Calculated properties

Crystal & Symmetry & Case & experimental value & Functional & Atomic volume [Å^3/atom] \\
\hline
CdAlS2Cl & P2/m & at 3 GPa & - & r2SCAN+D3(BJ) & 21.2 \\
ZrSi$_2$O$_6$ & C222 & P = 6 GPa & - & PET-OMAD-S (machine-learned potential) & 16.1 \\
gold monoiodide (AuI) & Cmcm & - & AuI (P42/ncm): volume = 32.48 Å³/atom (diffraction) & PET-MAD-S 1.6 (machine-learned potential) & 29.0 \\
HfS3 & P21/m & - & - & PBE+D3(BJ) & 19.8 \\